formula & space group & system & theory & remark & volume [A^3/atom] & expt. \\
\hline
HRb$_3$Te & Pm$\bar{3}$m & - & PET-OMat-S+D3(BJ) (machine-learned potential) & - & 34.1 & - \\
Be$_4$OS$_3$ & P$\bar{4}$3m & - & SevenNet-0 (machine-learned potential) & - & 12.2 & - \\
GeTe$_2$ & P$\bar{3}$m1 & - & LDA & - & 26.6 & - \\
Cd$_3$MgS$_3$Se & P3m1 & at 2 GPa & HSE06 & - & 24.8 & - \\
As$_2$NaO$_7$Y & C2 & -2% uniaxial strain along [100] & PBEsol & - & 14.3 & - \\
tantalum sulfide (Ta$_3$S$_2$) & I4/mmm & - & r2SCAN+D3(BJ)-ATM & - & 17.3 & Ta3S2 (Aem2): volume 18.05 Å³/atom (diffraction) \\
AsB$_5$P$_2$Sb$_2$ & C2 & - & PET-OMat-S (machine-learned potential) & - & 14.5 & - \\
Ta2TiMo9 & Immm & - & HSE06 & - & 15.8 & - \\
tin bromide (SnBr$_4$) & I$\bar{4}$2m & - & r2SCAN+D3(BJ) & - & 36.4 & SnBr4 (P21/c): volume 38.96 Å³/atom (diffraction) \\
yttrium nickel silicide (YNi$_4$Si) & Cmmm & - & LDA & - & 12.7 & - \\
nickel oxide (Ni$_3$O$_8$) & R$\bar{3}$ & - & HSE06 & not the ground state & 9.7 & - \\
cesium strontium tin sulfide (Cs$_2$SrSn$_2$S$_4$) & C2/m & - & PBEsol & - & 31.1 & - \\
titanium copper germanide (Ti$_2$CuGe) & P4/mmm & -1% biaxial strain in the (001) plane & HSEsol & - & 14.2 & - \\
scandium oxide (Sc$_2$O$_3$) & C2/m & - & rigid-ion Morse (force field) & - & 12.2 & Sc2O3 (Ia-3): volume 11.96 Å³/atom (diffraction) \\
BaAgZnGa2 & I-4m2 & - & PBEsol & - & 21.9 & - \\
niobium manganese silicide (Nb$_2$Mn$_3$Si) & R$\bar{3}$m & - & PBEsol & - & 13.0 & - \\
RbVBr6 & C2/m & - & PBEsol & - & 32.2 & - \\
Hf2Cr3Mn & R-3m & - & HSE06 & - & 14.2 & - \\
Pb4HgSTe4 & R3m & - & LDA & - & 29.3 & - \\
ordered Sn$_{0.25}$Si$_{0.25}$Ge$_{0.5}$ & P3m1 & at 4.5 GPa & GFN1-xTB (tight binding) & - & 24.1 & - \\
GeRu$_6$SiZn$_4$ & C2/m & - & PBEsol & - & 13.1 & - \\
yttrium zirconium antimonide (YZrSb$_2$) & C2/m & - & PET-MAD-S 1.6 (machine-learned potential) & - & 27.0 & - \\
Rb2KTcO4 & I-4 & at 5 GPa & PBEsol & - & 17.4 & - \\
AlAsInP & R3m & +2% biaxial strain in the (0001) plane & PET-OMat-S (machine-learned potential) & - & 25.7 & - \\